First-principles data

* monoclinic Ti6Sb2O (space group C2/m): hybrid DFT (HSE06) cell volume per atom 16 Å^3/atom
* orthorhombic Sr2CdSb2 (space group Cmc21): DFT-LDA (remark: doubtful: it includes the strain energy of another functional's geometry) formation energy -0.9 eV atom⁻¹
* tetragonal Na2MnSnS4 (space group I-4): DFT (r2SCAN) net spin moment 0.0 Bohr magnetons per atom
* tetragonal SnGe2SiSe8 (space group P-4): DFT (r2SCAN) formation energy -0.4 eV atom⁻¹
* hexagonal InAl3S4 (space group P63mc), +3% equibiaxial strain in (0001), other strain components zero: rev-vdW-DF2 (remark: doubtful: two programs disagree under rev-vdW-DF2) strain energy 15.18 meV/atom
* YSc5SiSe3S2 (space group Cm): optB88-vdW DOS near EF (about ±0.4 eV) 0.471 states/eV per atom
* rhombohedral BaBiO3, [0001] axis strained uniaxially by -3%: CHGNet 0.3.0 (machine-learned potential) strain energy 3.928 meV/atom, longitudinal stress in uniaxial tension (+) or compression (−) -2.498 GPa
* orthorhombic Ir3Co (space group Imm2), 120° spin spiral: DFT (r2SCAN) DOS near EF (about ±0.4 eV) 0.964 states/eV per atom, largest atomic spin magnetic moment 2.144 μ_B
* tetragonal FePt2 (space group I41/amd), FM spin arrangement: rMS-RPBEl net spin moment 1.3 Bohr magnetons per atom
* open-framework Si (Si24) (space group Cmcm), [001] axis strained uniaxially by +0.8%: DFT-LDA (remark: doubtful: the result may have an error that comes from the set-up or the analysis) me* 0.28 m_e; vs experimental value: unstrained Si (Fd-3m): electron mass = 0.26 mₑ (a conductivity mass)
* SrMgGe4 (space group P6/mmm): DFT-LDA cell volume per atom 21 Å^3/atom
* tetragonal AgZrNO (space group P4/mmm), external pressure of 5 GPa: DFT (r2SCAN) unit-cell parameter a 3.309 Å, unit cell dimension c 4.392 Å, theoretical density 7.908 g cm⁻³, average nearest-neighbor distance 2.196 Å, minimum first-shell distance around N 2.196 Å, maximum distance from N to its first-shell neighbors 2.340 Å
* orthorhombic Mg2AuInS4 (space group Pmm2): HLE17 calculated energy gap 0.6 eV
* Cs3K3Sb2 (space group R-3m): SG4 lowest ω_opt(Γ) (< 0 if imaginary) -59.11 1/cm
* orthorhombic Rb2Cu2STe (space group Amm2), [010] axis strained uniaxially by +1.5%: vdW-DF2 calculated energy gap 1.5 eV
* hexagonal CrGa2 (space group P6/mmm): DFT (PBEsol) cell volume per atom 15 Å^3/atom
* monoclinic KCN (space group Cc), external pressure of 1.5 GPa: DFT (PBEsol) unit-cell parameter a 7.078 Å, theoretical density 1.772 g cm⁻³, average nearest-neighbor distance 1.703 Å, minimum first-shell distance around N 1.176 Å, maximum distance from N to its first-shell neighbors 1.176 Å, relative volume change -7.973 %; vs experimental value: KCN (Fm-3m) at ambient pressure: density = 1520 kg/m³ (289 K)
* orthorhombic AgMnTiTe4 (space group Imma): HISS largest atomic spin magnetic moment 4.317 μ_B
* LiBaAgHfS4 (space group P-42c): hybrid DFT (HSE06) calculated direct band gap 2.807 eV, median photon energy hν for optical transitions 6.915 eV
* hexagonal Ca2In (space group P-62m): DFT (PBEsol) formation energy -0.4 eV atom⁻¹
* orthorhombic Ba2MgAs2 (space group Cmc21): WC (remark: doubtful: it includes the strain energy of another functional's geometry) formation energy -1.1 eV atom⁻¹
* orthorhombic SbAl2NAs2 (space group Imm2), in the unit cell of SbGa2NAs2: GAM DOS near EF (about ±0.2 eV) 0.318 states/eV per atom
* monoclinic PtS2F2 (space group C2/m): r2SCAN+rVV10 DOS near EF (about ±0.2 eV) 0.445 states/eV per atom
* tetragonal SrFe2Se4 (space group I4/m), (001)-plane biaxial strain: +1.6%: DFT (r2SCAN) (remark: doubtful) strain energy 2.230 meV/atom, mean biaxial stress (tension positive) 0.953 GPa
* orthorhombic Zr5Tl (space group Amm2): PET-OMat-S (machine-learned potential) elastic Debye temperature θD 243.9 K
* orthorhombic BeCdZnSe3 (space group Imm2): PBEsol+D3(BJ) formation energy -0.6 eV atom⁻¹
* monoclinic PdTeO3 (space group P21/m), +2% equibiaxial strain in (001), other strain components zero: HSE12 calculated direct band gap 3.123 eV, median photon energy hν for optical transitions 7.824 eV
* CaIrO3-type Ga2O3: MACE-MPA-0 (machine-learned potential) cell volume per atom 10 Å^3/atom; vs experimental value: Ga2O3 (C2/m): volume = 10.44 Å³/atom (273 K, diffraction)
* gahnite (ZnAl2O4), +3% shear, axes [001] and [110]: DFT-LDA orientationally averaged effective hole mass (harmonic average) 0.917 m_e
* orthorhombic Ba3BiAs4 (space group Immm): hybrid DFT (HSE06) lowest ω_opt(Γ) (< 0 if imaginary) 35.45 1/cm
* monoclinic Fe7Ni3 (space group C2/m), +2% uniaxial deformation along [001], cell otherwise fixed: DFT (r2SCAN) DOS near EF (about ±0.2 eV) 0.753 states/eV per atom, spin polarization P close to the Fermi level -66.37 %, largest atomic spin magnetic moment 2.824 μ_B
* rhombohedral Sr3RuS6 (space group R-3c): AM05 (remark: doubtful: it includes the strain energy of another functional's geometry) formation energy -1.2 eV atom⁻¹